gas-phase ion-pair formation e⁻ + ZnMe(SH) → ZnMe⁺ + SH⁻ + e⁻ | CCSD(T)//ωB97X-D3(BJ) (remark: not checked against measurements) | thermodynamic energy threshold E_thr at 0 K: 8.76 eV
N2H4(ad) on a Rh(111) slab preloaded with 1.3 acac ligands per nm², 1.57 nm² cell, acac: acetylacetonate | optB88-vdW//rev-vdW-DF2 (remark: the same calculation in rev-vdW-DF2 missed its lab check on clean surfaces; the clean surface's cell may differ in width) | change in adsorption energy relative to the clean surface (positive = weaker binding): -0.26 eV
amorphous SiO2 surface bearing 4.1 OH groups per nm², reaction MoOF4 → MoOF3* + F* at a full inhibitor layer of acetic acid (bound by AcOH + OH* → C2H3O2* + H2O; 3.4 per nm²), 1.45 nm² cell | HSE06-D3(BJ)//r2SCAN+rVV10 (remark: not checked against measurements; one patch of a glass that a learned potential made; the slab has a lower form) | transition-state energy relative to the separated reactants: 0.58 eV | activation barrier relative to the adsorbed state: 1.58 eV | E_TS(inhibited) − E_TS(uninhibited), each at its best site: 0.75 eV | E(adsorbed products) − E(separated reactants): 0.43 eV
reduced-density amorphous InGaZnO4 (ρ = 5.24 g cm⁻³), In atom (bonded to 5 O; to 6 O without the defect; 3.52 Å from the defect) at an O vacancy (charge 0; the missing O was bonded to 1 Ga and 2 Zn; nearest metals Ga at 1.4 Å, Zn at 1.6 Å, Zn at 2.4 Å, Zn at 3.2 Å and In at 3.5 Å) | r2SCAN (remark: not checked against measurements; a learned potential made the glass; with the core hole its sign may differ) | In 1s binding energy shift in the initial-state approximation, relative to the In mean in the pristine film: 0.32 eV | ΔE_B(In 1s, initial state) with respect to the same site in the defect-free cell: -0.18 eV
beta-Si3N4 (P63/m), interstitial Ta, charge +1, spin 1, about S6 symmetry, nucleus: Ta with 6 N at 2.40 to 2.41 Å, part of the defect and with the most spin | PBEsol on HSE06 geometries (remark: transition-metal guests' couplings missed their lab check; much of the isotropic part may be the PAW potential's error; the PAW potential made test molecules' isotropic parts too large; the orbital term is left out, and may be large; the isotropic part lacks core polarization) | isotropic hyperfine coupling constant of ¹⁸¹Ta: 794 MHz
NbSi2 (P6222), randomly distributed Si vacancies, 5.8 per 100 lattice sites, or 9% of the Si sites | r2SCAN on PBEsol geometries | Fermi-level DOS per atom: 0.35 states/(eV atom)
Hacac* → acac* + H* on the Ru(10-11) surface, Hacac: acetylacetone (enol), acac: acetylacetonate | harmonic transition-state theory on optB88-vdW//rev-vdW-DF2 (remark: the same calculation in rev-vdW-DF2 missed its lab check on barriers) | log10 of the forward rate coefficient in s⁻¹ at 200 °C: 7.5 | log10 of the forward rate coefficient in s⁻¹ at 300 °C: 8.5 | log10 of the forward rate coefficient in s⁻¹ at 400 °C: 9.2 | log10 of the reverse rate coefficient in s⁻¹ per surface site at 300 °C, for unit coverages of the reacting species: 0.8 | reactive sticking coefficient at 300 °C (log10): 0.0
two-atom system of uncharged F and Xe in free space, lowest electronic state found, relative to the separate atoms | scalar-relativistic CCSD(T) (remark: not checked against measurements) | interaction energy ΔE_int at 1.8 Å: 1.263 eV | interaction energy ΔE_int at 2 Å: 0.216 eV | interaction energy ΔE_int at 2.2 Å: -0.071 eV
wurtzite AlN with compensating vacancies on 2.08% of the cation sites and compensating vacancies on 2.08% of the N sites, stress-free, Al47N47 cell, single domain | r2SCAN | piezoelectric tensor element e33: 1.51 C/m2 | piezoelectric tensor element e31: -0.60 C/m2 | piezoelectric tensor element e15: -0.28 C/m2 | effective piezoelectric stress coefficient e31,f of a clamped film: -1.04 C/m2
SiH3I on Co/Si-terminated CoSi(100) | detailed balance with unit sticking on RPBE//rev-vdW-DF2 (remark: the same calculation in rev-vdW-DF2 missed its lab check on binding energies; some starts fell apart, so it may be short-lived) | log10 of the desorption rate constant in s⁻¹ at 200 °C: 5.4 | log10 of the desorption rate constant in s⁻¹ at 300 °C: 7.3 | log10 of the desorption rate constant in s⁻¹ at 400 °C: 8.7
free-standing (111)-cut slab of CaF₂-type CeO2 (Fm-3m) containing 5 cation planes, with 5 H2O taken up on each face per 51 Å² cell | one-shot HSE06 on r2SCAN+rVV10 orbitals and geometries (remark: not checked against measurements; some molecules are loosely bound and turn easily; sensitive to the arrangement of H; the k-mesh can miss a band edge) | E_vac − E_VBM averaged over both surfaces: 6.79 eV
gaseous HfCl3(OiPr)⁻, doublet, anion of: trichloro(isopropoxo)hafnium | ωB97X-D3(BJ) | Hirshfeld partial charge on hafnium: 0.40 e | least positive chlorine partial atomic charge (Hirshfeld): -0.37 e | maximum Cl partial atomic charge (Hirshfeld): -0.35 e | Hirshfeld charge of the isopropoxy group: -0.32 e | Hirshfeld N_α − N_β for the Hf atom: 0.85 | minimum Hirshfeld spin population on any Cl atom: 0.03
amorphous 1:3:2 indium-gallium-zinc oxide, H atom (of a hydroxyl; nearest O at 1.007 and 1.65 Å; its O has Ga at 1.88 Å (which has 4 O), In at 2.14 Å (5 O)) at interstitial H (charge +1; as a hydroxyl; nearest metals Ga at 2.4 Å, In at 2.7 Å, In at 2.7 Å, Ga at 3.0 Å and Zn at 3.3 Å) | r2SCAN (remark: such values missed their lab check, which had only other elements; a learned potential made the glass) | ²H quadrupolar coupling constant (C_Q): 0.177 MHz | asymmetry η_Q of the quadrupole coupling tensor: 0.08
Y3Ir (Pnma), axes c < a < b | r2SCAN | lattice parameter a: 7.243 Å | lattice constant b: 9.311 Å | unit-cell parameter c: 6.447 Å [experiment: a = 7.247, b = 9.276, c = 6.404 Å (cementite Fe3C-type orthorhombic, Pnma setting, powder XRD, on the paper's own axes)]
HCOOH on freestanding 1L-WSe2, coverage 0.66 per nm², intact | rev-vdW-DF2//r2SCAN+rVV10 (remark: not checked against measurements) | adsorption energy (negative if bound): -0.21 eV
Y/F co-doped o-HfO2 (nonpolar Pbcn, Y on 3.12% of cation sites, F on 1.56% of anion sites), stress-free, one quasi-random Hf31YO63F cell | r2SCAN+rVV10 | volume per cation: 36.60 Å³
abstraction HfCl4(g) + SiH3(g) → HfCl3(g) + SiH3Cl(g) | transition-state theory with Eckart tunneling on ωB97M-V//ωB97X-D3(BJ) (remark: not checked against measurements; strong spin-orbit coupling is left out) | log10 of the per-collision reaction probability at 100 °C in the high-pressure limit: -6.8 | log10 of the per-collision reaction probability at 200 °C in the high-pressure limit: -6.2 | log10 of the per-collision reaction probability at 300 °C in the high-pressure limit: -5.8 | log10 of the per-collision reaction probability at 400 °C in the high-pressure limit: -5.5
amorphous In-Ga-Zn oxide (In:Ga:Zn = 1:1:4), In atom (neighbours O at 2.09, 2.12, 2.17, 2.19, 2.35 and 2.46 Å; nearest metal Zn at 2.97 Å; 3.96 Å from the defect) at interstitial H (charge +1; as a hydroxyl; nearest metals Zn at 2.4 Å, Ga at 2.5 Å, Zn at 2.7 Å, Zn at 2.7 Å and Zn at 2.7 Å) | r2SCAN (remark: not checked against measurements; a learned potential made the glass; includes a lasting rearrangement of the glass; without the cell's charged background, about 0.2 eV higher per unit of positive charge; with the core hole its sign may differ) | In 1s binding energy shift in the initial-state approximation, relative to the In mean in the pristine film: 0.17 eV | ΔE_B(In 1s, initial state) with respect to the same site in the defect-free cell: 0.33 eV
the reaction MoF* + H* → Mo* + HF* on Mo(110) | RPBE//rev-vdW-DF2 (remark: this method puts whole depositions too far uphill) | ΔE_rxn (species adsorbed separately): 1.87 eV
CaPd5 (P6/mmm), (10-11) top surface, current in that plane and perpendicular to [-12-10], single crystal with fully diffuse surfaces | r2SCAN + a Boltzmann size-effect model (remark: not checked against measurements; its bulk resistivity comes from a calculation that missed its lab check) | resistivity of a 5 nm wide square wire at 295 K: 41.7 μΩ·cm | resistivity of a 10 nm wide square wire at 295 K: 30.2 μΩ·cm | resistivity of a 20 nm wide square wire at 295 K: 24.5 μΩ·cm
V_O near the a-Al2O3/a-InGaZnO4 interface, 1.2 Å into the amorphous Al2O3 from interface 1, at a site bonded to 2 Al + 1 Ga | HSE06 (remark: one site in one model; one charge is only metastable; includes a wider rearrangement of the stack; not converged with the cell's size; a lower structure may be missing; this method missed its lab check; includes rebonding) | vertical CTL (+1 → +2) referenced to the VBM of a-InGaZnO4: 0.65 eV | E_relax after vertical transition (+1 → +2): 3.43 eV | mass-weighted displacement ΔQ between charge states +2 and +1: 30.7 amu^½ Å
Si2N2O (Cmc21), Si-site P (P_{Si}), charge 0, spin 1/2, about C1 symmetry, nucleus: Si with 1 O at 1.63 Å and 3 N at 1.71 to 1.72 Å, 2.98 Å from the atom with the most spin | HSE06 (remark: this charge is never the stable one; the isotropic part lacks core polarization) | smallest-magnitude principal value of the ²⁹Si hyperfine tensor: 2.94 MHz | median-magnitude eigenvalue of A(²⁹Si): 7.20 MHz | ²⁹Si HF tensor principal value A_ii (largest in magnitude): 7.98 MHz
gaseous TeHBr, name: bromohydridotellurium | binary-encounter-Bethe (BEB) theory on Hartree-Fock orbitals with an ωB97M-V threshold (remark: not checked against measurements) | total electron impact ionisation cross-section at 10 eV: 0.343 Å² | total electron impact ionisation cross-section at 12 eV: 1.01 Å² | total electron impact ionisation cross-section at 15 eV: 2.75 Å² | total electron impact ionisation cross-section at 20 eV: 5.27 Å² | total electron impact ionisation cross-section at 30 eV: 8.04 Å² | total electron impact ionisation cross-section at 50 eV: 9.62 Å²
a-SiCN:H with 21 at.% H (modeled as Si46N32C26H28), reaction Si-C + NH3 → Si-NH2 + H-C of one molecule with one Si-C bond, mean over 3 typical bonds | rev-vdW-DF2 on r2SCAN+rVV10 geometries (remark: barely checked against measurements; the glass is a bond-switching model; this glass's gap and easiest reactions may be those of defects; probably about 0.2 eV too low, to judge by coupled cluster on molecules; many such bonds gave no path; at some sites a higher saddle may lie on the way; at some sites it includes the molecule's move from another atom, where it may react more easily) | activation energy E_a from the lowest-energy pre-reaction state at the bond: 1.83 eV
gaseous Zn(NH2)2, name: diamidozinc | ωB97M-V//ωB97X-D3(BJ) (remark: not checked against measurements) | vertical ionization energy: 9.29 eV | adiabatic IE: 8.81 eV
short-circuited metal-ferroelectric-metal capacitor with (001)-oriented Pca21 Hf0.5Zr0.5O2 and RuAl(110) electrodes, 8 cation planes thick, ordered alloy, CsCl-type RuAl strained to fit the film, abrupt single-domain model, polarization counted from cubic fluorite, polarized from bottom to top, with one O vacancy in the outermost layer at the top interface, one per 79 Å², neutral cell | LDA on r2SCAN+rVV10 geometries (remark: not checked against measurements) | vacancy creation energy referred to O2 at 0 K, with no correction: 4.09 eV
Si-I, Sb–H complex (Sb_{Si}–H_{i}), charge 0, C3v symmetry, local vibrational mode: the highest of 2, mainly a stretch of Si-H | HSE06 at r2SCAN's lattice | harmonic frequency calculated in the 64-atom host supercell with one k-point: 1703 1/cm
hydroxylated (-111) face of monoclinic-phase HfO2 with singly coordinated OH at 2.3 nm⁻² and bridging OH at 2.3 nm⁻², band of the bend of CH bonded to two C (mixed with the C-C stretch of CH bonded to two C; the 5th highest in wavenumber of 9 such; one mode per cell) at the reacting site after the step OH* + aniline → NHPh* + H2O, 1.3 nm² cell | PBEsol (remark: not checked against measurements; the product may have lower forms) | infrared intensity I_⊥ (per cell, field perpendicular to the surface plane): 0.1 km/mol
WN (Pm-3m), interstitial Ni (Ni_{i}) | r2SCAN | net Bader charge of nickel: 1.04 e | atomic magnetic moment of nickel: 1.35 Bohr magnetons | relaxation volume: 6.7 Å³ | closest Ni-N contact: 2.05 Å
MoF3/β-Mo2N(001) (mixed Mo/N termination) | r2SCAN+rVV10//rev-vdW-DF2 (remark: the same calculation in rev-vdW-DF2 missed its lab check) | adsorption energy E_ads (negative = bound): -4.90 eV | E_f [reference phases: Mo(s), HF(g), H2(g)]: -3.77 eV
bare Mo(110) versus amorphous SiO2 with 4.1 OH per nm², initial uptake of MoO2Br2 with no inhibitor, precursor at 10 Pa | transition-state theory on optB88-vdW//r2SCAN+rVV10 (no better than guessing on published processes) (remark: r2SCAN+rVV10 missed its lab check on sticking probabilities; first steps on ideal surfaces, not a film's selectivity; one patch of a glass that a learned potential made; the limits are for a further step that takes 1 s or no time; the slab has a lower form; this approach missed its lab check on selectivity; uptake on Mo(110) may be too high) | lower limit of log10 of the uptake-rate ratio Mo(110)/SiO2 at 250 °C: 2.3 | lower limit of log10 of the uptake-rate ratio Mo(110)/SiO2 at 400 °C: 2.9 | lower limit of log10 of the uptake-rate ratio Mo(110)/SiO2 at 550 °C: 3.2 | upper limit of log10(R_Mo(110)/R_SiO2) for uptake at 250 °C: 5.2 | upper limit of log10(R_Mo(110)/R_SiO2) for uptake at 400 °C: 5.1 | upper limit of log10(R_Mo(110)/R_SiO2) for uptake at 550 °C: 5.1
sapphire (Al2O3), F–vacancy complex (F_{O}–V_{O}), in its lowest form at each charge | DD-r2SCAN (remark: the supercell may bias an open shell's anisotropy; not checked against measurements) | slope of the defect formation energy versus biaxial strain in the (001) plane (tensile positive) for charge state 0: 0 meV/% | lowest slope of formation energy vs. tensile strain among defect orientations, uniaxial stress along [100], charge 0: -28 meV/% | dE_f/dε for uniaxial stress ∥ [100] (ε > 0 in tension, q = 0, max. over orientations): 51 meV/%